First-principles data

- orthorhombic AgGe<sub>2</sub>SbTe<sub>4</sub> (Cmmm): r2SCAN+rVV10 volume 27.0 Å³/atom
- Y3PbN (Pm-3m): DFT (r2SCAN) volume 22.3 Å³/atom
- tetragonal LiNiGe (P4/nmm): DFT (r2SCAN) volume 15.1 Å³/atom
- orthorhombic Sc<sub>3</sub>IrC<sub>4</sub> (Immm): DFT (r2SCAN) volume 11.6 Å³/atom [expt.: Sc3IrC4 (C2/m): volume = 11.57 Å³/atom (diffraction)]
- La4Th (R-3m): DFT (r2SCAN) volume 36.0 Å³/atom
- orthorhombic potassium trifluorostannate(II) (KSnF<sub>3</sub>) (Pnma): r2SCAN+rVV10 volume 17.9 Å³/atom [expt.: KSnF3 (P-1): volume = 19.00 Å³/atom (293 K, diffraction)]
- cubic RaNbO<sub>3</sub> (Pm-3m): DFT (r2SCAN) volume 14.2 Å³/atom
- half-Heusler ScPdSb: DFT (r2SCAN) volume 21.3 Å³/atom
- tetragonal zinc diarsenide (ZnAs<sub>2</sub>) (I4<sub>1</sub>/amd): r2SCAN+rVV10 volume 22.4 Å³/atom [expt.: ZnAs2 (P21/c): volume = 23.29 Å³/atom (diffraction)]
- tetragonal CuIn<sub>5</sub>Se<sub>8</sub> (P-4): DFT (r2SCAN) volume 28.1 Å³/atom
- full-Heusler Na<sub>2</sub>TlSb: hybrid DFT (HSE06) volume 27.0 Å³/atom
- Cs3Ga3As4O12 (P-43m): r2SCAN+rVV10 volume 22.3 Å³/atom
- tetragonal La<sub>2</sub>Ge (I4/mcm): DFT (PBE) volume 30.8 Å³/atom
- hexagonal Re<sub>2</sub>Co (P6<sub>3</sub>/mmc): DFT (PBE) volume 13.6 Å³/atom
- cubic LuRh<sub>3</sub> (Pm-3m): DFT (r2SCAN) volume 15.7 Å³/atom
- cubic OsSeS (P2<sub>1</sub>3): DFT (r2SCAN) volume 16.3 Å³/atom